Formation energy, by material and method

### LaAl3 (P63/mmc)
| source | value | notes |
|---|---|---|
| lab | -176 kJ/mol, or -0.456 eV/atom | formation enthalpy, powder, direct calorimetry |
| PET-OMat-S (machine-learned potential) | 0.174 eV/atom | calculated |

### V5O9 (P-1)
| source | value | notes |
|---|---|---|
| lab | -3380.4 kJ/mol, or -2.5025 eV/atom | formation enthalpy, 298 K |
| lab | -3393 kJ/mol, or -2.512 eV/atom | formation enthalpy, powder, 298.15 K, combustion calorimetry |
| r²SCAN | -2.569 eV/atom | calculated |
| r²SCANh | -2.672 eV/atom | calculated |

### rock-salt ScP
| source | value | notes |
|---|---|---|
| lab | -343 kJ/mol, or -1.78 eV/atom | formation enthalpy, 298 K, Knudsen effusion at 1767-2209 K |
| the RPA on formation and cohesion (on PBEsol's orbitals) | -1.61 eV/atom | calculated |
| GGA-PBE | -1.523 eV/atom | calculated |
| SOGGA | -1.519 eV/atom | calculated |
| r²SCAN | -1.693 eV/atom | calculated |
| HSE | -1.711 eV/atom | calculated |
| LDA | -1.604 eV/atom | calculated |
| AM05 | -1.508 eV/atom | calculated |
| GGA-PBEsol | -1.564 eV/atom | calculated |

### diaspore (AlO(OH)) (Pnma)
| source | value | notes |
|---|---|---|
| lab | -1000.6 kJ/mol, or -2.5926 eV/atom | formation enthalpy, diaspore, 298 K, calorimetry |
| HSE | -2.392 eV/atom | calculated |
| PBE0 | -2.404 eV/atom | calculated |
| GGA-PBE | -2.303 eV/atom | calculated |
| GGA-PBEsol | -2.432 eV/atom | calculated |
| r²SCANh | -2.521 eV/atom | calculated |
| LAK | -2.488 eV/atom | calculated |
| MS2 | -2.368 eV/atom | calculated |
| LDA | -2.678 eV/atom | calculated |

### MgZn2-type GdRu2
| source | value | notes |
|---|---|---|
| lab | -65.1 kJ/mol, or -0.2249 eV/atom | formation enthalpy, powder, direct synthesis calorimetry |
| PBE0 | -0.275 eV/atom | calculated |
| GGA-PBEsol | -0.231 eV/atom | calculated |
| r²SCAN+D3 | -0.261 eV/atom | calculated |
| LAK | -0.298 eV/atom | calculated |
| rVV10 | -0.277 eV/atom | calculated |
| HSEsol | -0.245 eV/atom | calculated |
| HSE | -0.257 eV/atom | calculated |
| PET-OMATPES (a learned potential that was trained on r²SCAN), at its own relaxed structure and not DFT's | -0.276 eV/atom | calculated |

### NdPt5 (P6/mmm)
| source | value | notes |
|---|---|---|
| lab | -330 kJ/mol, or -0.57 eV/atom | formation enthalpy, powder, direct synthesis calorimetry |
| r²SCAN | -0.778 eV/atom | calculated |

### Co9Se8 (Fm-3m)
| source | value | notes |
|---|---|---|
| lab | -617.6 kJ/mol, or -0.3765 eV/atom | formation enthalpy, 298.15 K, direct synthesis calorimetry |
| GGA-PBEsol | -0.33 eV/atom | calculated |
| SevenNet-l3i5 (machine-learned potential) | -0.311 eV/atom | calculated |
| r²SCAN+rVV10 | -0.199 eV/atom | calculated |
| r²SCAN | -0.198 eV/atom | calculated |

### Cu2SnS3 (Cc)
| source | value | notes |
|---|---|---|
| lab | -263.8 kJ/mol, or -0.4557 eV/atom | formation enthalpy, powder, measured enthalpy of 2CuS + SnS reaction |
| lab | -264 kJ/mol, or -0.456 eV per atom | formation enthalpy, from its formation enthalpy from sulphides |
| PBE0 | -0.445 eV/atom | calculated |
| LDA | -0.444 eV/atom | calculated |
| optB88-vdW | -0.391 eV/atom | calculated |
| r²SCAN | -0.422 eV/atom | calculated |
| HSE | -0.438 eV/atom | calculated |
| GGA-PBE | -0.336 eV/atom | calculated |
| GGA-PBEsol | -0.371 eV/atom | calculated |
| PBE+D3 | -0.329 eV/atom | calculated |

### α-Na3AlF6
| source | value | notes |
|---|---|---|
| lab | -3307.6 kJ/mol, or -3.4281 eV/atom | formation enthalpy, cryolite, 298 K |
| lab | -3312.1 kJ/mol, or -3.4328 eV/atom | formation enthalpy, monoclinic, 298 K |
| PBE0 | -3.28 eV/atom | calculated |
| r²SCAN+D3 | -3.434 eV/atom | calculated |
| GGA-PBEsol | -3.135 eV/atom | calculated |
| r²SCAN | -3.403 eV/atom | calculated |
| revTPSS | -3.104 eV/atom | calculated |
| GGA-PBE | -3.119 eV/atom | calculated |
| HSE | -3.269 eV/atom | calculated |
| LDA | -3.35 eV/atom | calculated |

### tetragonal CeC2
| source | value | notes |
|---|---|---|
| lab | -76.21 kJ/mol, or -0.2633 eV/atom | formation enthalpy, 298 K, direct synthesis calorimetry |
| lab | -97.1 kJ/mol, or -0.335 eV/atom | formation enthalpy, tetragonal, 298 K |
| lab | -97.069 kJ/mol, or -0.33535 eV/atom | formation enthalpy, 298 K |
| r²SCAN-L | -0.364 eV/atom | calculated |
| r²SCAN | -0.31 eV/atom | calculated |
| MACE-MPA-0 (a learned potential that was trained on PBE), at its own relaxed structure and not DFT's | -0.148 eV/atom | calculated |
| PBE0 | -0.251 eV/atom | calculated |
| GGA-PBE | -0.158 eV/atom | calculated |
| RPBE | -0.164 eV/atom | calculated |
| LDA | -0.087 eV/atom | calculated |
| HSE | -0.245 eV/atom | calculated |

### ringwoodite (Mg2SiO4)
| source | value | notes |
|---|---|---|
| lab | -2133.2 kJ/mol, or -3.1585 eV/atom | formation enthalpy, γ (spinel), 298 K, assessed from calorimetry and phase equilibria |
| GGA-PBEsol | -2.88 eV/atom | calculated |
| GGA-PBE | -2.772 eV/atom | calculated |
| r²SCAN | -3.024 eV/atom | calculated |
| HSE | -2.866 eV/atom | calculated |
| RPA@r²SCAN | -3.102 eV/atom | calculated |
| WC | -2.855 eV/atom | calculated |
| LDA | -3.249 eV/atom | calculated |
| revTPSS | -2.835 eV/atom | calculated |

### LuN (Fm-3m)
| source | value | notes |
|---|---|---|
| lab | -339 kJ/mol, or -1.76 eV/atom | formation enthalpy, rock salt |
| lab | -72.2 kcal/mol, or -1.57 eV/atom | formation enthalpy, NaCl type |
| r²SCANh | -2.071 eV/atom | calculated |
| GGA-PBE | -1.756 eV/atom | calculated |
| r²SCAN | -2.068 eV/atom | calculated |
| GGA-PBEsol | -1.935 eV/atom | calculated |
| HSE | -1.869 eV/atom | calculated |
| PET-MAD-S 1.6 (machine-learned potential) | -2.143 eV/atom | calculated |
| PBE0 | -1.879 eV/atom | calculated |
| revPBE | -1.604 eV/atom | calculated |